Calculated properties

We ran DFT (PBE) on Sr2RuSnO6 (space group I4/m) and found that its atomic volume is 13.3 Å³ per atom. We ran PET-OMAD-S (machine-learned potential) on Ge2N2O (space group Cc) and found that its atomic volume is 9.6 Å³ per atom. Measurements on Ge2N2O (Cmc21) find a volume of 13.68 Å³/atom (diffraction). We ran DFT (PBEsol) on Ag5AuSn2 (space group Amm2) and found that its atomic volume is 18.2 Å³ per atom. When TaVS5 (space group I4mm) (external pressure of 4.5 GPa) is calculated with PET-OMat-S (machine-learned potential), the atomic volume is 29.0 Å³ per atom. We ran PET-OMat-S (machine-learned potential) on ordered AlP0.5Sb0.5 (space group P-4m2) (+1.2% [100] uniaxial strain) and found that its atomic volume is 25.3 Å³ per atom. We ran DFT (PBE) on Sc4YN5 (space group I4/mmm) and found that its atomic volume is 12.3 Å³ per atom. We ran PET-OMat-S (machine-learned potential) on InSbSeTe2 (space group Cm) and found that its atomic volume is 33.7 Å³ per atom. When ordered NaTa0.5Nb0.5O3 (space group Amm2) is calculated with DFT-LDA, the atomic volume is 15.9 Å³ per atom.